Simulation summary

LDA predicts that W3Se2Te4 [P-6m2] (-2.4% uniaxial strain along [0001]) (remark: without LO-TO splitting) has a maximum zone-center phonon frequency (no LO-TO splitting) of 295 cm-1.
PET-MAD-S 1.6 (machine-learned potential) gives rhombohedral Hg1 S4 Te1 Zn4 [R3m] an incompressibility of 63 GPa.
AM05 predicts that tetragonal Ba1 N4 Sn2 Sr1 [I-4] (+1% [110] uniaxial strain) has a theoretical smallest valence-to-conduction band gap at the same k-point of 1.263 eV.
PBEsol predicts that BaAl2Ge2O8 [P-3] (remark: doubtful: two programs disagree under PBEsol) has a lattice thermal conductivity at 300 K, averaged over x, y and z of 2.433 W m-1 K-1, a lattice thermal conductivity perpendicular to the c axis at 300 K of 2.733 W m-1 K-1, a lattice thermal conductivity parallel to c (300 K) of 1.832 W m-1 K-1 and a directionally averaged lattice thermal conductivity at 300 K without isotope scattering of 2.439 W m-1 K-1.
mBEEF gives IrF3 [R-3c] a ΔEf of -1.35 eV per atom. Experimentally, it has a formation enthalpy of -1013 kJ/mol for Ir2F6 (0 K).
vdW-DF-C09 predicts that orthorhombic Ir1 Pt3 [Pmmm] has an average volume per atom of 14.9 Å³ per atom.
HSE06 predicts that tetragonal Pb1 Sb4 Sn2 Zn1 [I-4] (4.5 GPa) has an average volume per atom of 32.9 Å³ per atom.
r2SCAN predicts that AlB2-type TaB2 [P6/mmm] has a cell parameter a of 3.088 Å, a c-axis lattice parameter of 3.311 Å, a mass per unit volume of 12.30 g/cc, a mean nearest-neighbour distance of 1.999 Å and a mean Ta–neighbor distance (12 nearest neighbors) of 2.433 Å. When it is measured, a = 3.088 Å (AlB2 type, X-ray diffraction) and the density is 12.58 g/cm³.
r2SCAN predicts that tetragonal Ca1 In1 Rh2 Si1 [I4mm] (5 GPa) has an average volume per atom of 18.2 Å³ per atom.
r2SCAN predicts that GaY2BP4 [Pm] has a ⟨dNN⟩ (Y site, 4-fold coordination) of 2.819 Å.
vdW-DF-cx predicts that LaFeCo2 [R-3m] has a ΔEf of 0.07 eV per atom.
r2SCAN predicts that monoclinic Al1 O3 Sc1 [P21/m] has a shear sound speed (polycrystalline) of 4.808 km/s and a θD from elastic constants of 699.9 K. When Al1 O3 Sc1 (Pnma) is measured, the transverse speed of sound is 4.86 km/s (polycrystal, bulk density 4.15 g/cm3).
r2SCAN predicts that rhombohedral As1 Ga6 N1 P4 [R3] has a mass per unit volume of 4.641 g/cc, a mean nearest-neighbour distance of 2.199 Å, a cell parameter a of 6.497 Å, a c-axis lattice parameter of 18.54 Å and an average Ga nearest-neighbor distance of 2.123 Å.
SG4 predicts that tetragonal Sn1 Sr4 Te5 [I4/mmm] has an average volume per atom of 35.1 Å³ per atom.
r2SCAN gives tetragonal Ca1 Pb2 Sn1 Te4 [P4/mmm] an average volume per atom of 33.9 Å³ per atom.
MACE-MPA-0 (machine-learned potential) gives hexagonal Al1 Ru1 Ti1 [P-62m] a frequency of the lowest Γ-point optical mode (negative values denote imaginary frequencies) of 75.07 cm-1.